Computed values

| compound | symmetry | case | method | remark | result | experiment |
|---|---|---|---|---|---|---|
| ZrNbRe2 | P4/mmm | +3.38% shear strain between [100] and [001] | PBEsol+SOC | - | average DOS within approximately ±0.2 eV of the Fermi level 0.608 states/eV per atom; Fermi-surface average of vF 5.097 10⁵ m/s | - |
| W2Mo2S7Se | P3m1 | -0.75% biaxial strain in the (0001) plane | GFN1-xTB (tight binding) | doubtful: it relaxed to a cell whose proportions differ from the given one's by over 8% | V/N 17.3 Å3/atom | - |
| Pb3Ge2Se2Te3 | Imm2 | - | r²SCAN+rVV10 | - | E_f -0.33 eV per atom | - |
| Sn2PdLaSi | I4mm, no. 107 | - | DFT (PBEsol) | - | E_f -0.69 eV per atom | - |
| CuBaBSe3 | C2/m, no. 12 | at a pressure of 4 GPa | HSE06 hybrid DFT | - | calculated minimum direct energy gap 1.501 eV | - |
| cobalt diantimonide (CoSb2) | I4/mcm, no. 140 | - | BLYP | - | average DOS within approximately ±0.2 eV of the Fermi level 0.952 states/eV per atom | - |
| ZnFe2MnN | P4/mmm, no. 123 | - | r²SCAN+rVV10 | - | V/N 11.3 Å3/atom | - |
| ScPt5P | P4/mmm | - | r2SCAN meta-GGA | - | E_f -0.92 eV per atom | - |
| Ag5CdSr | I-4m2, no. 119 | - | DFT-LDA | doubtful: it includes the strain energy of another functional's geometry | E_f -0.15 eV per atom | - |
| GaYF6 | Fm-3m, no. 225 | (001) in-plane biaxial strain of -2% | r2SCAN meta-GGA | - | V/N 16.1 Å3/atom | - |
| CaAuCsTe2 | Cmme, no. 67 | - | DFT (PBEsol) | - | E_f -0.96 eV per atom | - |
| Ti4S2Se5Te | P3m1 | - | HSE06 hybrid DFT | - | calculated bandgap energy 0.00 eV | - |
| Hg2CdMg3Se2Te4 | P1, no. 1 | - | r²SCAN+D3(BJ) | doubtful | direction-averaged hole mass mh (harmonic mean) 0.594 m0 | - |
| Heusler AlRh2Hf | - | - | DFT-LDA | - | average DOS within approximately ±0.2 eV of the Fermi level 0.754 states/eV per atom; Fermi-surface average of vF 3.484 10⁵ m/s | - |
| RhTi2 | I4/mmm, no. 139 | - | r2SCAN meta-GGA | doubtful: the average over energy may be far from the value at the Fermi level itself, and can even change the other way | average DOS within approximately ±0.2 eV of the Fermi level 0.433 states/eV per atom | - |
| Mn2YSi2 | I4/mmm, no. 139 | - | DFT (PBEsol) | - | calculated bandgap energy 0.00 eV | - |
| B3P2Sb | P-4m2, no. 115 | - | DFT (PBEsol) | - | E_f -0.06 eV per atom | - |
| ordered Ga0.25Al0.75As0.75Sb0.25 | P3m1, no. 156 | (0001) in-plane biaxial strain of +2.4% | HSE06 hybrid DFT | without LO-TO splitting | highest-frequency Γ mode without LO–TO splitting 368 1/cm | - |
| MnAuCuGeSe4 | I-4, no. 82 | - | HSE06 hybrid DFT | - | E_f -0.43 eV per atom | - |
| ordered Cd0.25Hg0.75Se0.75Te0.25 | R3m, no. 160 | - | DFT (PBEsol) | - | E_f -0.26 eV per atom | - |
| chalcopyrite CuBS2 | - | (110) in-plane biaxial strain of +1% | HSE06 hybrid DFT | - | calculated minimum direct energy gap 2.851 eV | CuBS2 (I-42d): optical gap 3.61 eV (at an unstated temperature, by diffuse reflectance, on a powder) |
| La4CuAu2Ge | Pmm2 | - | MACE-MPA-0 (machine-learned potential) | - | E_f -0.65 eV per atom | - |
| TiGeO4 | I-4m2, no. 119 | - | r2SCAN meta-GGA | - | unit-cell edge length a 3.708 Å; c 9.628 Å; density ρ 4.627 g cm⁻³; mean nearest-neighbor separation 1.897 Å; smallest separation between any titanium atom and another atom 1.925 Å | - |
| Li2O | Fm-3m | +0.8% uniaxial strain along [110] | r2SCAN meta-GGA | - | E_strain -0.605 meV/atom; σ_uniaxial (tensile > 0) 1.502 GPa | - |